* Zn5S2Se2Te in Imm2: r²SCAN (remark: doubtful) m$_{h}$* (harmonic average over directions) 0.350 m_0
* In$_{3}$Ga$_{3}$As$_{4}$PSb in Pm, no. 6: PET-OMat-S (machine-learned potential) heat of formation -0.2 eV/atom
* Co$_{2}$GeS$_{2}$Se in P2$_{1}$, no. 4, (001) slab, 5.5 Å film: PBEsol surface energy σ 0.9 J/m²
* MgZnSi2O6 in R3, Bi substituting for Mg, 1 in 4: PET-OMat-S (machine-learned potential) substitution energy 6.9 eV
* InGaAlP$_{3}$ in Cm, no. 8, (010) slab, 5.9 Å film: PBE E$_{vac}$ − E$_{VBM}$ 5.5 eV
* GeSi$_{2}$O$_{6}$ in C2, no. 5, point defect Al$_{Ge}$, 25% Al: PBE calculated widest DOS gap near the Fermi level E$_{F}$ 4.465 eV, calculated energy gap between occupied and unoccupied states 0.000 eV
* RuIr, (110) thin film, about 8 Å thick ({100} on the underlying cubic axes), with Ag for the outermost Ir: LDA work function 5.2 eV
* W$_{2}$MoGeSi$_{5}$ in Cm, no. 8: PBE heat of formation -0.3 eV/atom
* Nb3TiO8 in Cmmm, (010) surface, 6.9 Å film: PBE calculated band-gap energy 0.0 eV
* PtGe2 in Pnnm, (010) surface, 6.2 Å film: PBEsol work function 4.6 eV
* rock salt magnesium monoxide, (001) slab, 12.8 Å film: PBE surface energy σ 0.9 J/m²; vs experiment: surface energy 1.2 J/m² ((001) face, extrapolated to 0 K, cleavage or contact angle)
* wurtzite aluminium nitride in P6$_{3}$mc, no. 186, neutral point defect Li$_{i}$, 36-atom cell: PBE maximum host-atom displacement 0.127 Å
* WMo$_{2}$ in Fmmm, no. 69, (001) slab, 6.7 Å film: PBEsol surface energy σ 3.2 J/m²
* ordered PbAl$_{0.5}$Ga$_{1.5}$O$_{4}$ in P1, no. 1: SevenNet-l3i5 (machine-learned potential) incompressibility 58 GPa
* γ-indium(II) selenide, ultrathin sheet, 1 layer: r²SCAN+D3(BJ) E$_{vac}$ − E$_{CBM}$ 4.2 eV; vs experiment: InSe (layered, R3m): electron affinity 4.45 eV (few layers)
* Ti (titanium), (10$\bar{1}$0) thin film, about 13 Å thick, with Nb for the outermost Ti: r²SCAN work function 3.8 eV
* TaSe$_{2}$ (tantalum(IV) selenide) in P6$_{3}$/mmc, no. 194: PBE+D3(BJ) lattice parameter a 3.422 Å, c-axis length 12.67 Å, crystallographic density D$_{x}$ 8.759 g/cm3, nearest-neighbor distance averaged over all atoms 2.595 Å, mean interlayer spacing ⟨d⟩ 6.335 Å; vs experiment: a = 3.437, c = 12.8 Å (powder XRD), density 8.669 g/cm³ (2H)
* L12 MnPt$_{3}$ in Pm$\bar{3}$m, no. 221, neutral point defect V$_{Mn}$, 32-atom cell: r²SCAN+rVV10 near-Fermi-level density of states (DOS, window half-width ≈ 0.4 eV) 0.770 states/eV per atom, spin polarisation near the Fermi level 10.84 %, net magnetic moment of the simulation cell (spin only) 31.85 Bohr magnetons, maximum atom-resolved spin moment 4.127 Bohr magnetons
* Ru2Al3 in I4/mmm, (001) surface, 7.1 Å film: r²SCAN (remark: doubtful) near-Fermi-level density of states (DOS, window half-width ≈ 0.2 eV) 0.212 states/eV per atom
* RuNiGe$_{2}$ in P4/mmm, no. 123: PBE lattice parameter a 3.050 Å, c-axis length 5.811 Å, crystallographic density D$_{x}$ 9.367 g/cm3, nearest-neighbor distance averaged over all atoms 2.585 Å, shortest interatomic contact 2.568 Å
* C11b moly disilicide, (110) slab, 9.1 Å film: PBE work function 4.2 eV; vs experiment: MoSi2 (I4/mmm): work function 4.73 eV
* wurtzite cadmium(II) telluride, (10$\bar{1}$0) slab, 7.9 Å film: r²SCAN+D4 calculated smallest direct gap 1.798 eV; vs experiment: CdTe (P63mc): band gap 1.47 eV (film, UV-Vis absorption)
* NbSnPtSe$_{6}$, ultrathin sheet: LDA near-Fermi-level density of states (DOS, window half-width ≈ 0.4 eV) 0.385 states/eV per atom
* ordered K$_{0.5}$Na$_{0.5}$LiSe in P4mm, no. 99, point defect Br$_{Se}$ (site 1 of 2), 1 in 8: PW91 (remark: doubtful) net magnetic moment of the simulation cell (spin only) 0.101 Bohr magnetons, maximum atom-resolved spin moment 0.020 Bohr magnetons
* BiSbTe$_{3}$ in C2/m, no. 12, ultrathin sheet, 1 layer: PBEsol+D3(BJ) E$_{vac}$ − E$_{CBM}$ 4.4 eV
* ordered In$_{0.5}$Al$_{0.5}$As$_{0.5}$Sb$_{0.5}$ in P3m1, no. 156, (11$\bar{2}$0) slab, 8.6 Å film: PBE E$_{vac}$ − E$_{VBM}$ 5.0 eV
* Zn$_{3}$SeTe$_{2}$ in P3m1, no. 156: r²SCAN lattice parameter a 4.223 Å, c-axis length 10.32 Å
* PaPt$_{3}$ in P6$_{3}$/mmc, no. 194, (0001) slab, 7.5 Å film: MACE-MPA-0 (machine-learned potential) surface energy σ 1.3 J/m²
* Ga3AlAs2Bi2 in Cm: PBE heat of formation -0.1 eV/atom
* CdAs$_{2}$O$_{6}$ (cadmium metaarsenate) in P$\bar{3}$1m, no. 162, (11$\bar{2}$0) slab, 9.8 Å film: HSE06@PBE calculated smallest direct gap 3.150 eV
* RbTlSnF$_{6}$ in P3m1, no. 156, (11$\bar{2}$0) slab, 6.2 Å film: HSE06 E$_{vac}$ − E$_{CBM}$ 1.4 eV
* ordered Ga$_{0.5}$Al$_{0.5}$N in Pmn2$_{1}$, no. 31, point defect As$_{N}$ (next to 1 Al and 3 Ga), 1 in 16: PBEsol substitution energy 3.8 eV